Task: estimate the r2SCAN+U result for NiF3 (nickel trifluoride) [#148].
Answer: maximum zone-center phonon frequency without the nonanalytic correction 620 cm^-1

Task: estimate the r2SCAN result for Cs3CoS3 [#176].
Answer: decomposition energy (negative if stable) 23 meV/atom

Q: What does r2SCAN give for CsCoScTe3 [#63]?
A: The volume is 34 A^3/atom.

Task: estimate the r2SCAN result for RbLi2Bi [#225].
Answer: formation enthalpy -0.5 eV per atom

Q: What does r2SCAN+rVV10 give for Eu4Sb2O [#139]?
A: The formation enthalpy is -1.8 eV per atom.

Task: estimate the r2SCAN result for Cs2SrV4O12 [#123].
Answer: calculated density 3.53 g cm⁻³, decomposition energy (negative if stable) -3 meV/atom and atomisation energy per atom 5.64 eV per atom

Q: What does r2SCAN give for LiAgIn2Te4 [P-42c]?
A: The volume is 34 A^3/atom.

Task: estimate the HSEsol result for RbTl4F5 [#139].
Answer: formation enthalpy -1.9 eV per atom

Task: estimate the r2SCAN result for Y2CuGa [#38].
Answer: volume 23 A^3/atom

Task: estimate the HSE06 result for Er2Cl3 [#12] (remark: 4f levels left out).
Answer: calculated direct band gap 1.49 eV

Task: estimate the r2SCAN result for D022 vanadium trialuminide (100).
Answer: electron work function 4.4 eV

Task: estimate the r2SCANh result for AlSbTe [#12].
Answer: calculated Eg 1.9 eV

Q: What does r2SCAN give for CoNiGe [P63/mmc]?
A: The volume is 12 A^3/atom.

Task: estimate the r2SCAN+rVV10 result for HfSnF6 [C2/m].
Answer: calculated Eg 3.9 eV

Task: estimate the r2SCAN+U result for RbNaCoO3 [#63].
Answer: net magnetization 0.0 μB per atom

Task: estimate the HSEsol result for Li2CdAl2Te5 [#1].
Answer: calculated direct band gap 2.84 eV, calculated density 4.52 g cm⁻³ and decomposition energy (negative if stable) 14 meV/atom

Q: What does r2SCAN+U give for TlFeI3 [#62]?
A: The volume is 35 A^3/atom.
When TlFeI3 (Pnma) is measured, the volume is 33.77 Å³/atom (diffraction).

Task: estimate the r2SCAN result for RuVO4 [#65].
Answer: net magnetization 0.1 μB per atom

Q: What does r2SCAN give for LaWRu4Ge3 [#107]?
A: The formation enthalpy is -0.5 eV per atom.

Q: What does HSE06 give for KCu3S2 [#12]?
A: The calculated direct band gap is 1.64 eV.
When KCu3S2 (C2/m) is measured, the band gap is 1.46 eV (powder, UV-vis absorption).

Task: estimate the r2SCAN result for ScFe6Ga6 [#71].
Answer: calculated density 7.37 g cm⁻³ and atomisation energy per atom 4.05 eV per atom

Task: estimate the r2SCAN result for La7Pt3 [#186].
Answer: calculated density 8.43 g cm⁻³, decomposition energy (negative if stable) -22 meV/atom, atomisation energy per atom 5.30 eV per atom and total density of states (TDOS) at EF 0.99 per eV per atom

Q: What does r2SCAN+U give for Ag2Mn3O8 [#5]?
A: The calculated direct band gap is 0.41 eV.

Q: What does r2SCAN+rVV10 give for Sr3Os2Tc2O12 [#155]?
A: The volume is 12 A^3/atom.